1. LiInSnO4 [P4122]: hybrid DFT (HSE06) calculated bandgap 3.25 eV
2. Tl2HgSnSe4 [I-42m]: hybrid DFT (HSE06) calculated bandgap 1.13 eV [lab value: band gap 1.26 eV]
3. Er2InSe [Cmcm]: r2SCAN+rVV10 atomic volume 24.6 Å³ per atom
4. orthorhombic Sc$_2$TeSe$_2$ [Immm]: r2SCAN+rVV10 calculated density 4.70 g/cm^3, ΔE vs. competing phases 33 meV per atom, cohesion energy 5.03 eV atom⁻¹
5. tetragonal ScTi$_{15}$O$_{32}$ [P$\bar{4}$m2]: r2SCANh (remark: the magnetic order is undecided) net spin moment 0.02 μB/atom
6. orthorhombic TiCuGe [Pnma], neutral vacant Ti site: DFT (r2SCAN) vacancy-induced Δμ$_{tot}$ 0.00 μB
7. (01$\bar{1}$2)-oriented rhombohedral NiZr(BO$_3$)$_2$ surface [R$\bar{3}$], against: GaAs: r2SCAN+U (remark: about 1.9 eV less on a face of like energy) semilocal IP 7.98 eV, depth of the conduction band minimum below the vacuum level in semilocal DFT 3.99 eV
8. orthorhombic BaAg$_2$GeTe$_4$ [I222]: DFT (r2SCAN) B$_0$ 26 GPa
9. trigonal ZnRu$_2$O$_6$ [P321]: DFT (r2SCAN) atomic volume 10.2 Å³ per atom
10. tetragonal MgAl$_2$Te$_4$ [I$\bar{4}$], neutral vacant Al site, Al-rich chemical potentials: r2SCAN+rVV10 E$_f$ 3.06 eV
11. orthorhombic YScAl [Cmcm]: r2SCAN+rVV10 B$_0$ 64 GPa
12. Sc4V23PtGe24 [C2], (001) surface: DFT (r2SCAN) surface formation energy 1.74 J/m2
13. NdBiO2Br2 [P4mm]: the RPA on parting layers (on PBEsol's orbitals, with r2SCAN+D4's spacing and relaxation) exfoliation energy per unit area at the RPA level 18.4 meV Å⁻²
14. orthorhombic Ta$_4$NbOs$_3$ [Pmmm]: RPBE (remark: −0.95 eV on another face) RPBE ΔE$_{ads}$(*H) -0.71 eV
15. Ta2Mo2O11 [R-3m]: r2SCAN+D4 calculated density 5.23 g/cm^3, ΔE vs. competing phases 1 meV per atom
16. Y3Pd2Ag3 [Cmcm], (041) surface: r2SCAN+rVV10 surface formation energy 1.32 J/m2
17. rhombohedral ZnS$_2$O$_6$F$_2$ [R$\bar{3}$]: DFT (r2SCAN) calculated density 2.87 g/cm^3, ΔE vs. competing phases -47 meV per atom, cohesion energy 4.03 eV atom⁻¹
18. (110)-oriented monoclinic Lu$_2$Mo$_3$O$_{12}$ surface [C2/c]: DFT (r2SCAN) surface formation energy 0.50 J/m2
19. RbFeF3 [Cmmm]: r2SCAN+U calculated minimum direct band gap 3.36 eV
20. Rh8Zn5B4 [Cmmm], (010) surface: DFT (r2SCAN) E$_{ads}$(H) from r2SCAN -0.88 eV, *CO adsorption energy ΔE from r2SCAN -2.361 eV, r2SCAN adsorption energy of H relative to that of CO 1.48 eV
21. tetragonal Nb$_2$Se [P4/nmm]: optB86b-vdW ΔE$_f$ -0.54 eV atom⁻¹
22. trigonal Mg$_2$Ga$_2$Te$_2$S$_3$ [P$\bar{3}$m1]: r2SCAN+rVV10 B$_0$ 37 GPa
23. Zr4TaAl3 [I4/mcm], (321) surface: DFT (PBEsol) surface formation energy 1.99 J/m2
24. monoclinic ordered Mg$_{0.8}$Zn$_{0.2}$O [C2/m]: DFT (r2SCAN) ε$_{elec}$ from r2SCAN 3.27
25. tetragonal HfGeO$_4$ [I4$_1$/a]: an optimally tuned hybrid with spin-orbit coupling calculated bandgap 7.04 eV
26. monoclinic Ag$_2$HgSe$_2$ [C2/m]: r2SCAN+rVV10 calculated bandgap 0.64 eV
27. Zr2SiAsTe2 [P-4m2]: DFT (r2SCAN) net spin moment 0.00 μB/atom
28. tetragonal Bi$_2$NiO$_6$ [P4$_2$/mnm]: DFT (r2SCAN) (remark: with most of the surface rearranged) Wulff shape elongation 1.07, degree of flatness of the equilibrium particle shape 1, area fraction of the dominant facet family in the Wulff shape 28 %, average surface energy of the equilibrium crystal shape 0.88 J/m2, E$_{form}$ (5 nm NP) -0.887 eV atom⁻¹, Wulff shape sphericity Ψ 0.927
29. tetragonal Lu$_{15}$InV$_{16}$O$_{64}$ [I$\bar{4}$m2]: DFT (r2SCAN) calculated density 6.23 g/cm^3, ΔE vs. competing phases 4 meV per atom, cohesion energy 6.56 eV atom⁻¹
30. tetragonal CaWO$_4$ [I4$_1$/a]: r2SCAN+U shear modulus G 38 GPa, modulus of elasticity in tension 99 GPa [lab value: shear modulus 37.41 GPa (tetragonal, 293 K, Hill average of measured adiabatic single-crystal elastic constants), Young's modulus 96 GPa]
31. (103)-oriented tetragonal FePd$_2$ surface [I4/mmm], slab: large: RPBE RPBE ΔE$_{ads}$(*S) -1.397 eV
32. rhombohedral ordered ZnSe$_{0.25}$S$_{0.75}$ [R3m]: G0W0 from r2SCAN calculated E$_g$ (G0W0) 3.15 eV